Compound, Space group, System, observed, Method, Remark, Result
rhombohedral Cd2HgO3, "R-3m, No. 166", -, -, r²SCAN, -, crystallographic density Dx 8.68 g/cm^3; formation energy ΔEcp relative to the most competing phases 7 meV atom⁻¹; E_coh 2.83 eV atom⁻¹
Cu3N, Pm-3m, -, volume 13.87 Å³/atom (diffraction), HSE06, -, volume 13.9 Å3/atom
trigonal Ca3Cd7Cl10H10O10, "P3m1, No. 156", -, -, HSE06+D3, -, calculated direct band gap 4.34 eV; calculated Eg^SOC 4.32 eV; crystallographic density Dx 4.01 g/cm^3; formation energy ΔEcp relative to the most competing phases 4 meV atom⁻¹
cubic Ni2O7Tm2, "Fd-3m, No. 227", -, -, r2SCAN+U, 4f moments left out, magnetic moment 0.00 μB/atom
trigonal LaO12RbSi2Te2, "P312, No. 149", -, -, r2SCAN+rVV10, -, volume 13.6 Å3/atom
monoclinic AlGaO3, "P2_1/m, No. 11", -, "AlGaO3 (alloy, R-3c): band gap 6.45 eV (film, XPS energy-loss onset)", HSE06, -, calculated bandgap 4.93 eV
triclinic Al3Be12Mg12P47Si22, "P1, No. 1", -, -, LAK, -, ΔHf -0.43 eV atom⁻¹
hexagonal ordered Ta0.75Nb0.25N, "P-62m, No. 189", (20-21) face, -, r²SCAN, -, vacuum work function 3.98 eV
cubic Ag3Po4Ta, "P-43m, No. 215", hydrogen at an interstitial site, -, "the study of a defect (r2SCAN+rVV10, against HSE06's band edges)", -, E_f(defect) at EF = (EV + EC)/2 for the most favorable chemical potentials 1.26 eV
Ag14Te, P4/nmm, -, -, r2SCAN+rVV10, with most of the surface rearranged, weighted surface energy of the Wulff shape 0.85 J/m²; dominant facet family's share of the equilibrium crystal shape (ECS) area 39 %; flatness of the equilibrium crystal shape 1.74; elongation of the equilibrium crystal habit 1; particle sphericity from the Wulff construction 0.88; energy of formation for a particle 5 nanometres in size 0.142 eV atom⁻¹
rhombohedral CdHgN8Ti9Zn2, "R3m, No. 160", -, -, r²SCAN, -, volume 11.5 Å3/atom
monoclinic Nb3S3Se, "Cm, No. 8", -, -, r2SCAN+rVV10, -, crystallographic density Dx 5.90 g/cm^3; formation energy ΔEcp relative to the most competing phases 67 meV atom⁻¹; E_coh 5.79 eV atom⁻¹; electronic DOS g(EF) 0.22 per eV per atom
triclinic Mn5O16Sc3Ti4, "P1, No. 1", -, -, r2SCAN+U, -, magnetic moment 0.43 μB/atom
monoclinic BiLi4O12SbTa2, "Pc, No. 7", -, -, r2SCAN+rVV10, -, volume 10.6 Å3/atom
monoclinic ordered NiGe0.5Si0.5, "P2_1/m, No. 11", "(011) face, no spin", -, r²SCAN, -, surface energy γ 1.47 J/m²
monoclinic BiCEu2, "Cc, No. 9", -, -, r2SCAN+rVV10, -, volume 26.7 Å3/atom